| Formula | Space group | Case | Method | Result | experimental value |
|---|---|---|---|---|---|
| Y3TiGa12 | P4/mmm | - | r²SCAN | lattice constant a 4.179 Å; lattice constant c 16.69 Å | - |
| Ti3Rh4In | C2/m | - | r²SCAN | lattice constant a 7.564 Å; lattice constant b 4.367 Å; lattice constant c 7.864 Å; density 9.042 g/cm³; mean distance to the nearest neighbour 2.576 Å; mean distance from Ti to its 8 nearest neighbours 2.681 Å | - |
| BaAl | R-3m | Si substituting for Al, 1 in 14 | r²SCAN | lattice constant a 4.545 Å; lattice constant c 27.96 Å; mean distance from the doped site to its 3 nearest neighbours 2.568 Å; change in volume per atom -1.734 % | - |
| Ga2Al2NP3 | Pm | Sn substituting for Al (site 1 of 4), 1 in 8 | r²SCAN | lattice constant a 7.501 Å; lattice constant b 3.699 Å; lattice constant c 10.36 Å; mean distance from the doped site to its 4 nearest neighbours 2.451 Å; change in volume per atom 1.518 % | - |
| Mg2RuGa3 | R-3m | zinc-for-gallium substitution (Zn_Ga), 1 out of 12 | r²SCAN | lattice constant a 5.225 Å; lattice constant c 12.44 Å; mean distance from the doped site to its 12 nearest neighbours 2.803 Å; change in volume per atom -0.352 % | - |
| CdZn2O3 | Pm | aluminum-for-zinc substitution (Al_Zn) (site 2 of 4), 1 out of 8 | r²SCAN | lattice constant a 5.850 Å; lattice constant b 3.289 Å; lattice constant c 8.147 Å; mean distance from the doped site to its 4 nearest neighbours 1.792 Å; change in volume per atom -0.568 % | - |
| La3Co2Sn7 | P2/m | zinc-for-cobalt substitution (Zn_Co), 1 out of 4 | PBEsol | lattice constant a 4.601 Å; lattice constant b 4.580 Å; lattice constant c 13.99 Å; mean distance from the doped site to its 5 nearest neighbours 2.656 Å; change in volume per atom 1.681 % | - |
| Fe6Co3Pt4Ni3 | Cmmm | gallium-for-cobalt substitution (Ga_Co) (next to 8 Fe and 4 Pt), 1 out of 6 | r²SCAN | lattice constant a 7.488 Å; lattice constant b 7.283 Å; lattice constant c 7.396 Å; mean distance from the doped site to its 12 nearest neighbours 2.679 Å; change in volume per atom 0.510 % | - |
| Rb2CdO2 | Pbcn | - | r²SCAN | lattice constant a 10.61 Å; lattice constant b 6.394 Å; lattice constant c 6.294 Å; density 4.907 g/cm³; mean distance to the nearest neighbour 2.434 Å; shortest distance between two atoms 2.202 Å | a = 10.45 Å (X-ray diffraction, on the paper's own axes) |
| CaPd3S4 | Pm-3n | phosphorus-for-sulfur substitution (P_S), 1 out of 16 | r²SCAN | lattice constant a 6.669 Å; mean distance from the doped site to its 3 nearest neighbours 2.289 Å; change in volume per atom 0.317 % | - |
| CsGaSe2 | C2/c | silicon-for-gallium substitution (Si_Ga), 1 out of 8 | r²SCAN | lattice constant a 7.774 Å; lattice constant b 12.69 Å; lattice constant c 6.185 Å; mean distance from the doped site to its 4 nearest neighbours 2.416 Å; change in volume per atom 0.028 % | - |
| Ti5Zn4Ga | P4/mmm | - | r²SCAN | lattice constant a 2.818 Å; lattice constant c 19.16 Å; density 6.224 g/cm³; mean distance to the nearest neighbour 2.760 Å; mean distance from Ga to its 12 nearest neighbours 2.784 Å | - |
| RuIr3 | P6_3/mmc | cobalt-for-iridium substitution (Co_Ir), 1 out of 18 | PBEsol | lattice constant a 5.415 Å; lattice constant c 4.333 Å; mean distance from the doped site to its 12 nearest neighbours 2.670 Å; change in volume per atom -0.955 % | - |
| RuNi3Cu2 | P3m1 | - | PBEsol | lattice constant a 2.533 Å; lattice constant c 12.24 Å; density 9.866 g/cm³; mean distance to the nearest neighbour 2.477 Å; shortest distance between two atoms 2.438 Å | - |
| Hf2Ti2Se5Te3 | Pm | - | r2SCAN+D3(BJ) | lattice constant a 6.461 Å; lattice constant b 3.725 Å; lattice constant c 12.93 Å; density 6.566 g/cm³; mean distance to the nearest neighbour 2.632 Å; β of the conventional cell 90.90 ° | - |
| Ti2Ni | Fd-3m | lanthanum-for-titanium substitution (La_Ti) (14-fold site), 1 out of 16 | r²SCAN | lattice constant a 11.36 Å; mean distance from the doped site to its 14 nearest neighbours 3.021 Å; change in volume per atom 3.207 % | - |
| Ba3Fe2InO9 | P-3m1 | gallium-for-iron substitution (Ga_Fe), 1 out of 4 | r²SCAN | lattice constant a 5.679 Å; lattice constant c 6.968 Å; mean distance from the doped site to its 6 nearest neighbours 2.030 Å; change in volume per atom 0.638 % | - |
| TeSO4 | Cc | - | HSE06 | lattice constant a 7.831 Å; lattice constant b 12.45 Å; lattice constant c 4.518 Å | - |
| In7AlSb8 | P1 | magnesium-for-indium substitution (Mg_In) (site 7 of 7), 1 out of 14 | r²SCAN | lattice constant a 4.600 Å; lattice constant b 10.25 Å; lattice constant c 12.16 Å; mean distance from the doped site to its 4 nearest neighbours 2.800 Å; change in volume per atom -0.415 % | - |
| InAl3As2Sb2 | P3m1 | tin-for-arsenic substitution (Sn_As) (next to 4 Al), 1 out of 8 | r²SCAN | lattice constant a 4.249 Å; lattice constant c 14.21 Å; mean distance from the doped site to its 4 nearest neighbours 2.616 Å; change in volume per atom 1.411 % | - |
| TaVNi6 | Pmm2 | - | r²SCAN | lattice constant a 4.141 Å; lattice constant b 5.013 Å; lattice constant c 4.425 Å; density 10.56 g/cm³; mean distance to the nearest neighbour 2.460 Å; mean distance from Ta to its 12 nearest neighbours 2.557 Å | - |
| Y6Pt13Ga4 | Im-3m | Au substituting for Pt (next to 6 Y), 1 in 26 | r²SCAN | lattice constant a 9.510 Å; mean distance from the doped site to its 6 nearest neighbours 2.913 Å; change in volume per atom 0.421 % | - |
| Fe4Co4PtNi | Amm2 | - | PBEsol | lattice constant a 3.519 Å; lattice constant b 3.583 Å; lattice constant c 17.87 Å; density 10.51 g/cm³; mean distance to the nearest neighbour 2.479 Å; shortest distance between two atoms 2.455 Å | - |
| LaAg6Al2 | P4/mmm | gallium-for-aluminum substitution (Ga_Al), 1 out of 8 | r²SCAN | lattice constant a 4.540 Å; lattice constant c 8.597 Å; mean distance from the doped site to its 5 nearest neighbours 2.611 Å; change in volume per atom -0.202 % | - |
| weissbergite (TlSbS2) | P-1 | - | PBEsol | lattice constant a 6.062 Å; lattice constant b 6.274 Å; lattice constant c 11.68 Å | a = 6.123, b = 6.293, c = 11.838 Å (on the paper's own axes) |
| CrTi2ZrN4 | I4/mmm | - | r²SCAN | lattice constant a 4.350 Å; lattice constant c 8.615 Å | - |
| CaZnSb2 | C2/m | - | r²SCAN | lattice constant a 6.106 Å; lattice constant b 6.110 Å; lattice constant c 11.50 Å | - |
| double perovskite Bi2MnNiO6 | P2_1/c | - | HSE06 | lattice constant a 5.324 Å; lattice constant b 5.643 Å; lattice constant c 9.327 Å | - |
| ZrNbW4 | F-43m | hafnium-for-zirconium substitution (Hf_Zr), 1 out of 4 | r²SCAN | lattice constant a 7.547 Å; mean distance from the doped site to its 16 nearest neighbours 3.158 Å; change in volume per atom -0.221 % | - |
| In4Al3P6Sb | P1 | germanium-for-phosphorus substitution (Ge_P) (site 1 of 6), 1 out of 12 | r²SCAN | lattice constant a 4.083 Å; lattice constant b 7.110 Å; lattice constant c 12.49 Å; mean distance from the doped site to its 4 nearest neighbours 2.495 Å; change in volume per atom 0.937 % | - |
| RhAsP | P1 | - | r²SCAN | lattice constant a 5.934 Å; lattice constant b 5.953 Å; lattice constant c 6.024 Å | - |
| Cd2HgZnSe4 | Amm2 | indium-for-cadmium substitution (In_Cd), 1 out of 8 | r²SCAN | lattice constant a 4.274 Å; lattice constant b 8.574 Å; lattice constant c 12.10 Å; mean distance from the doped site to its 4 nearest neighbours 2.647 Å; change in volume per atom 1.236 % | - |